Simulation summary

formula; space group; case; functional; remark; result; observed
barium triselenide (BaSe3); P-42_1m, no. 113; temperature: 600, bands: hse06, carriers: electrons, doping: 19; r²SCAN's bands fitted to HSE06's (with spin-orbit coupling); -; band gap of the bands used, in HSE06 with spin-orbit coupling 1.85 eV; -
MnPd8; I4/mmm, no. 139; -; r²SCAN; -; energy of formation -0.18 eV/atom; -
K2PdPt3S6; R-3m, no. 166; -; Meep, on r²SCAN with the gap of HSE06; -; "wire-grid extinction ratio at 193 nm 31.7 dB; wire-grid transmittance at 193 nm 30 %"; -
MgCo2O4; Fd-3m; -; r²SCAN, at 300 K with vibrations; -; volume at 300 K with vibrations by r2SCAN 9.52 Å³ per atom; -
CrTiO2N; Cc, no. 9; -; r²SCAN; -; volume 10.0 Å³/atom; -
δ-NiIn (210) surface; Pm-3m, no. 221; spin-paired calculation; r²SCAN; -; surface energy 1.27 J/m2; -
CdIn2SnP4; Pmm2, no. 25; temperature: 300; Boltzmann equation in PET-MAD, on a structure that the potential relaxed and DFT didn't; -; "lattice thermal conductivity in its best direction at 300 K by the Boltzmann equation in a learned potential 21.00 W/(m K); lattice thermal conductivity in its worst direction at 300 K by the Boltzmann equation in a learned potential 17.47 W/(m K); ratio of the best direction's lattice thermal conductivity to the worst's at 300 K by the Boltzmann equation in a learned potential 1.20; mean lattice thermal conductivity with one isotope of each element at 300 K by the Boltzmann equation in a learned potential 19.36 W/(m K); mean width of the phonons, as a share of their frequency, at 300 K by the Boltzmann equation in a learned potential 0.53 %; share of the lattice thermal conductivity that is tunnelling between modes at 300 K by the Boltzmann equation in a learned potential 0.29 %"; -
Sc3Os4Sn; Im-3m, no. 229; -; SCAN; -; net moment 0.00 μB/atom; -
Ba3Al2Sb4; Pnnm, no. 58; -; HSE; -; "computed least direct gap 0.72 eV; density 4.78 g/cm³; energy above competing phases 39 meV/atom"; -
Ru2InGa4Al; Pnnm, no. 58; temperature: 300; Boltzmann equation in r²SCAN; -; "mean lattice thermal conductivity at 300 K by the Boltzmann equation in r2SCAN 2.49 W/(m K); lattice thermal conductivity in its worst direction at 300 K by the Boltzmann equation in r2SCAN 2.36 W/(m K); ratio of the best direction's lattice thermal conductivity to the worst's at 300 K by the Boltzmann equation in r2SCAN 1.15; mean width of the phonons, as a share of their frequency, at 300 K by the Boltzmann equation in r2SCAN 2.37 %; share of the lattice thermal conductivity that is tunnelling between modes at 300 K by the Boltzmann equation in r2SCAN 11.74 %"; -
GeSb4SiO7(BO3)2; P1, no. 1; -; HSE; -; computed band gap 5.10 eV; -
perovskite calcium stannate; -; -; DD-RSH-CAM with spin-orbit coupling; -; computed excess of the least direct gap over the band gap by DD-RSH-CAM 0.00 eV; -
CuBe3AlO5; P3m1, no. 156; temperature: 300, grain: 20; Boltzmann equation in r²SCAN+U; -; "mean lattice thermal conductivity at 300 K by the Boltzmann equation in r2SCAN+U 88.97 W/(m K); lattice thermal conductivity in its worst direction at 300 K by the Boltzmann equation in r2SCAN+U 34.42 W/(m K); ratio of the best direction's lattice thermal conductivity to the worst's at 300 K by the Boltzmann equation in r2SCAN+U 3.38; mean width of the phonons, as a share of their frequency, at 300 K by the Boltzmann equation in r2SCAN+U 0.64 %; share of the lattice thermal conductivity that is tunnelling between modes at 300 K by the Boltzmann equation in r2SCAN+U 0.19 %; mean lattice thermal conductivity in r2SCAN+U at 300 K in grains of 20 nm 23.4 W/(m K)"; -
Ca2CdBi2; Cmc2_1, no. 36; -; HSE; -; computed least direct gap 0.41 eV; -
Sr2AuScO4; Pbcn, no. 60; -; r²SCAN; -; "density 6.01 g/cm³; energy above competing phases 43 meV/atom; cohesive energy 5.54 eV/atom"; -
Cu5V2O8; P-1, no. 2; -; r²SCANh; the magnetic order is undecided; net moment 0.07 μB/atom; -
rhenium triboride (ReB3); P-3m1, no. 164; (10-10) slab; r²SCAN; -; work function 5.28 eV; -
Cs2MnWN4; Cm; -; r²SCAN; -; "shear modulus 33 GPa; Young's modulus 88 GPa"; -
TlSrAl3O6; P-43m, no. 215; -; r²SCAN; -; "shear modulus 29 GPa; Young's modulus 71 GPa"; -
CoGa4N5; P3m1; -; GGA-PBEsol; -; "shear modulus 96 GPa; Young's modulus 248 GPa"; -
LiZr3N4; I4/mmm, no. 139; -; r²SCAN; -; resistivity at 300 K of a square wire 8 nm wide in r2SCAN 34.5 μΩ cm; -
MnNiAl2; P4/mmm, no. 123; -; r²SCAN; -; net moment 0.00 μB/atom; Ni0.5Mn0.5Al (alloy, Pm-3m): saturation moment per atom 0.385 μB (4 K, vibrating sample magnetometry)
KB3S5; P1, no. 1; -; r²SCAN+rVV10; -; "shear modulus 15 GPa; Young's modulus 38 GPa"; -
In3Se4; P1; -; r²SCAN+rVV10; -; computed band gap 0.70 eV; In3Se4 (phase not stated): optical gap 0.55 eV (approximate, self-doped n-type)